Br1 Cs2 I5 U1 in No. 107 by r²SCAN (remark: doubtful: the gap is so narrow that the bands may be inverted) → hole effective mass (harmonic mean over directions) 1.664 m_0
rhombohedral BiFeO3 in R3c by r2SCAN+rVV10 → maximum local spin moment 3.874 μB [measured: ordered moment = 3.9 μB (for Fe, give or take 0.2, including the spin that spreads onto neighbouring oxygen, at 5 K, by inelastic neutron scattering, on a single crystal)]
Mo2 S6 Se4 W3 in No. 8 by rVV10 → V/N 20 A^3/atom
Pd1 Pt1 Zr6 in No. 139, (1 0 0) facet, slab thickness = 11.7 Å by HSE12s → theoretical band gap 0.0 eV
Ga5Al2N5P2 in P1, neutral Al vacancy (4-fold site), 28-atom cell, from the pure elements by r²SCAN → defect formation energy 4.8 eV
Cd1 Pb3 Sn3 Te7 in No. 1, neutral cadmium-on-tellurium antisite (site 4 of 7), 28-atom supercell, elemental reference states by r2SCAN+rVV10 → defect formation energy 2.1 eV
NaCl-type tin selenide, (1 1 0) facet, slab thickness = 8.4 Å by GGA-PBEsol → electron affinity 3.9 eV [measured: SnSe (orthorhombic (GeS-type, Pnma)): electron affinity = 4.03 eV ((100) face, photoemission plus optical absorption)]
Ta2Mo4B3C in Amm2 by GGA-PBEsol → bulk modulus 303 GPa
Ag1 Ba1 In6 in No. 123 by r²SCAN → DOS within ~0.4 eV of E_F 0.317 states/eV per atom
hexagonal YGaO₃ in No. 185, gallium-site iron, on 1 of 6 sublattice sites by GGA-PBEsol → total spin moment m_s of the cell 5 μB, maximum local spin moment 3.748 μB
D022 MoNi₃, neutral molybdenum vacancy, Mo-rich limit, 36-atom supercell by r2SCAN+rVV10 → defect formation energy 1.7 eV
Hg1 Se2 Te2 Zn3 in No. 160, zinc-site cadmium (site 2 of 3), on 1 of 12 sublattice sites by HSE03 → theoretical widest band gap in the vicinity of the Fermi level 0.322 eV, theoretical highest occupied to lowest unoccupied eigenvalue gap 0.322 eV
Al1 Ga3 La2 Pd4 in No. 115, neutral gallium vacancy (4-fold site), 30-atom supercell, elemental reference states by HSE (remark: doubtful: it includes the strain energy of another functional's geometry) → defect formation energy 1.9 eV
Mg1 Mn1 O6 Te1 in No. 149, neutral manganese self-interstitial, 27-atom supercell, elemental reference states by r²SCAN (remark: not the ground state) → defect formation energy -0.1 eV
Ag1 Ti2 in No. 139, titanium-site silicon, on 1 of 18 sublattice sites by SCAN+rVV10 → DOS within ~0.4 eV of E_F 0.740 states/eV per atom
Al1 B35 Nb18 in No. 160 by r2SCAN+D3(BJ) → DOS within ~0.4 eV of E_F 0.331 states/eV per atom